Calculated properties

ordered Na0.5Li0.5TaO3 in #225
functional: MACE-MPA-0+D3(BJ) (machine-learned potential)
longitudinal sound speed in the polycrystalline material: 7.102 km s⁻¹
vt (polycrystal): 3.945 km s⁻¹
Debye temperature from elastic constants: 565.7 K

TiSi2O6 in #21, under biaxial strain of +1.5% in the (001) plane, other dimensions fixed
functional: DFT-PBE
theoretical Eg (direct): 3.978 eV

ordered Na0.5Li0.5S in #156
functional: PBEsol+D3(BJ)
E_f: -1.02 eV atom⁻¹

cobalt(II) chloride, 2D sheet, uniaxially strained by +4% along a shortest lattice vector
functional: WC
magnetic moment: 1.00 μ_B/atom

MnNi2Sb in P4/mmm, P4/mmm order with 33% unlike pairs
functional: DFT-PBEsol
remark: doubtful: it includes the strain energy of another functional's geometry
total-energy difference E − E(ordered Fm-3m): 112.5 meV/atom

2H-LiNbS2 in #194
functional: DFT-PBEsol
a: 3.330 Å
c-axis lattice parameter: 12.85 Å
crystallographic density Dx: 4.413 g/cc
mean nearest-neighbour (NN) spacing: 2.491 Å
shortest S–X distance (X in the first shell): 2.477 Å
largest S–ligand distance in the first coordination shell: 2.534 Å
measured: a = 3.331, c = 12.9 Å (diffraction)

Ta2WCo9 intermetallic in #160
functional: DFT-PBE
average DOS within approximately ±0.4 eV of the Fermi level: 0.963 states/eV per atom

CaZn2Sb2 (calcium zinc antimonide) in #164, pressure: 4 GPa
functional: SCAN
theoretical band gap: 0.00 eV
measured: CaZn2Sb2 (P-3m1) at ambient pressure: band gap = 0.26 eV (polycrystal, thermal gap from the Seebeck maximum)

Al3SbAs2 in #156, shear strain of +6.75% between the [11-20] and [1-100] directions
functional: GW (G₀W₀@LDA)
theoretical band gap: 0.58 eV

ScGa2In3N6 (scandium gallium indium nitride) in #12, uniaxially strained by +3% along [001], zero transverse strain
functional: DFT-r2SCAN
strain energy: 11.66 meV/atom
uniaxial stress (tension positive): 10.88 GPa

CsLiO (cesium lithium oxide) in #194
functional: SCAN
electron effective mass: 0.49 m_e

HfPtSe4 (hafnium platinum selenide) in #12
functional: DFT (LDA)
volume per atom: 22.3 Å³/atom

RbLiS (rubidium lithium sulfide) in #194, lattice parameters set to KLiS values
functional: DFT-PBE
c33: 54.30 GPa
c44: 25.06 GPa
Voigt-Reuss-Hill Poisson ratio ν_VRH: 0.251
longitudinal sound speed in the polycrystalline material: 4.788 km s⁻¹
vt (polycrystal): 2.759 km s⁻¹
Debye temperature from elastic constants: 319.6 K

ScNbInC in P63mc
functional: WC
remark: doubtful: it includes the strain energy of another functional's geometry
E_f: -0.62 eV atom⁻¹

ordered Hf0.5Zr1.5CGe in #35
functional: TPSS
average DOS within approximately ±0.2 eV of the Fermi level: 0.781 states/eV per atom

ordered AlSb0.5As0.5 in #115
functional: DFT-r2SCAN
electron effective mass: 0.18 m_e

ordered VSe1.5Te0.5, 2D sheet, in-plane εxx = εyy = +2.4%
functional: DFT-r2SCAN
magnetic moment: 0.33 μ_B/atom

ordered Sn0.5Ge0.5N in #46
functional: DFT-PBE
hole effective mass (harmonic mean over directions): 0.635 m_e

Ag2InSb (silver indium antimonide) in #51
functional: MACE-MPA-0 (machine-learned potential)
E_f: 0.02 eV atom⁻¹

ordered Cd0.5Zn0.5O in #156
functional: DFT-PBE
volume per atom: 14.6 Å³/atom

K2PdC2 in P-3m1
functional: vdW-DF-cx
volume per atom: 23.9 Å³/atom

ordered Ti0.75Zr0.25O2 in #25, lattice parameters set to Hf3ZrO8 values
functional: r2SCAN+rVV10
theoretical Eg (direct): 2.396 eV

rutile manganese(II) fluoride
functional: r2SCAN+rVV10
largest on-site spin moment: 4.213 μ_B
measured: ordered moment = 4.98 μB (rutile, for Mn, extrapolated to 0 K)

Pb7Bi4Se13 in C2/m, -0.5% uniaxial strain along [100]
functional: GFN1-xTB (tight binding)
volume per atom: 26.1 Å³/atom
measured: unstrained Pb7Bi4Se13 (C2/m): volume = 28.43 Å³/atom (100 K, diffraction)

ZrSiC2 in #186, (0001) in-plane biaxial strain of -3%
functional: GLLB-SC
electron effective mass: 0.49 m_e

CdCuAl4O8 in F-43m
functional: DFT-PBEsol
remark: doubtful
average DOS within approximately ±0.4 eV of the Fermi level: 0.253 states/eV per atom
spin polarization ratio near the Fermi energy: -66.18 %

manganese telluride in #36, -0.75% uniaxial strain parallel to [010]
functional: DFT-PBEsol
a: 4.393 Å
b-axis length: 7.322 Å
c-axis lattice parameter: 7.202 Å
crystallographic density Dx: 5.234 g/cc
mean nearest-neighbour (NN) spacing: 2.652 Å
shortest Te–X distance (X in the first shell): 2.652 Å
measured: unstrained MnTe (hexagonal, P63/mmc): density = 6 g/cm³ (298 K)

ordered InSe0.5S0.5 in #8
functional: PBE+D3(BJ)
E_f: -0.55 eV atom⁻¹

InGa2N3 (indium gallium nitride) in #8, (001) in-plane biaxial strain of -3%
functional: DFT-PBEsol
theoretical band gap: 0.68 eV

ordered Nb0.5Ta0.5Co in #123
functional: DFT-PBEsol
magnetic moment: 0.80 μ_B/atom

Ti3TaSi2Ge2 in #47
functional: DFT-PBEsol
volume per atom: 15.2 Å³/atom

NaPS3 in #12
functional: PET-OMat-S (machine-learned potential)
volume per atom: 25.1 Å³/atom